We ran GGA-PBEsol on the (100) surface of MgGa (Cmcm) (9.8 Å film) (remark: doubtful) and found that its density of states within about 0.2 eV of the Fermi level is 0.313 states/eV per atom.
When Zn2Ni2Ge (No. 164) is calculated with MACE-MPA-0 (machine-learned potential), the lowest optical phonon at the zone centre (negative if imaginary) is 96.80 cm⁻¹.
When Ba5P4 (No. 64) is calculated with mBEEF, the calculated band gap is 1.50 eV.
We ran rVV10 on a neutral tantalum vacancy (V_{Ta}) (site 2 of 2) in WNbTa2S8 (No. 25) (24-atom cell, from the pure elements) and found that its defect formation energy is 4.97 eV.
When Fe3GaSi2 (P6/mmm) is calculated with GGA-PBEsol, the net moment is 0.68 μB per atom.
As measured, In2Ge2O7 (C2/m) has a volume of 12.54 Å³/atom (diffraction). We ran MACE-MPA-0 (machine-learned potential) on pyrochlore In2Ge2O7 and found that its volume is 10.9 Å³ per atom.
We ran HSE on Al6P2As3Sb (P3m1) and found that its calculated widest gap near the Fermi level is 1.141 eV and its calculated gap between filled and empty levels is 1.141 eV.
We ran r²SCAN on the (10-11) surface plane of ilmenite-type TiZnO3 (No. 148) (16.7 Å film) and found that its electron affinity is 3.72 eV.
When BaSI (C2/m) is calculated with r2SCAN+D4+SOC (remark: doubtful: it includes the strain energy of another functional's geometry), the energy of formation is -2.01 eV per atom.
When the (11-20) surface plane of OsCrTlO6 (No. 149) (7.6 Å film) is calculated with GGA-PBEsol, the ionization potential is 6.01 eV.
When a sheet of Mn2NbS6 (No. 12) (1 layer) is calculated with rVV10, the density of states within about 0.2 eV of the Fermi level is 0.406 states/eV per atom, the spin polarisation near the Fermi level is -75.19 % and the largest spin moment on one atom is 2.567 μB.
When Bi3SbO6 (No. 7) is calculated with GGA-PBEsol, the volume is 15.9 Å³ per atom.
When ordered In0.2Ga0.4Al0.4N (No. 107) is calculated with HSE, the calculated band gap is 1.63 eV.
We ran r²SCAN on a neutral zinc vacancy (V_{Zn}) (site 3 of 3) in Zn3Cd2MgTe6 (No. 25) (24-atom cell) (remark: doubtful) and found that its net spin moment of the cell is 0.296 μB and its largest spin moment on one atom is 0.079 μB.
When iron at the platinum position (Fe_{Pt}) (site 2 of 2) in TiAl3-type Pt3V (1 in 24) is calculated with SevenNet-0 (machine-learned potential), the substitution energy is 0.39 eV.
We ran GGA-PBEsol on a neutral palladium vacancy (V_{Pd}) (next to 4 Nb and 8 Pd) in Pd6NbCa (No. 123) (32-atom cell) (remark: doubtful) and found that its density of states within about 0.4 eV of the Fermi level is 0.393 states/eV per atom.
When YPt2Si (Pnma) is calculated with v2-sregTM, the density of states within about 0.4 eV of the Fermi level is 0.372 states/eV per atom.
When LuSi (P21/m) is calculated with r²SCAN, the density of states within about 0.4 eV of the Fermi level is 0.425 states/eV per atom, the shear modulus (Hill average) is 74.87 GPa, the Young's modulus (Hill average) is 180.3 GPa, the Poisson's ratio (Hill average) is 0.204, the longitudinal speed of sound in a polycrystal is 4.868 km/s and the transverse speed of sound in a polycrystal is 2.968 km/s.
We ran BEEF-vdW on C substituting for Ni in Ni2SiO4 (Fd-3m) (1 in 16) (remark: doubtful: it includes the strain energy of another functional's geometry) and found that its substitution energy is 4.71 eV.
When Ni4ScMg3 (No. 123) is calculated with GGA-PBEsol, the density of states within about 0.2 eV of the Fermi level is 0.592 states/eV per atom.
We ran SevenNet-l3i5+D3(BJ) (machine-learned potential) on a sheet of SnP2O6F2 (No. 147) (1 layer) and found that its energy of formation is -2.20 eV per atom.
When NiZr2Si2 (No. 12) is calculated with GGA-PBEsol, the density of states within about 0.2 eV of the Fermi level is 0.593 states/eV per atom, the shear modulus (Hill average) is 88.60 GPa, the Young's modulus (Hill average) is 225.8 GPa, the Poisson's ratio (Hill average) is 0.274, the longitudinal speed of sound in a polycrystal is 6.732 km/s and the transverse speed of sound in a polycrystal is 3.754 km/s.
When the (110) surface plane of SnAu3Mg2Sr3 (No. 38) (8.2 Å film) is calculated with vdW-DF2, the density of states within about 0.2 eV of the Fermi level is 0.504 states/eV per atom.
We ran PET-OMat-S (machine-learned potential) on MgLi3La6Sr2 (No. 107) and found that its transverse speed of sound in a polycrystal is 1.631 km/s and its elastic Debye temperature is 165.4 K.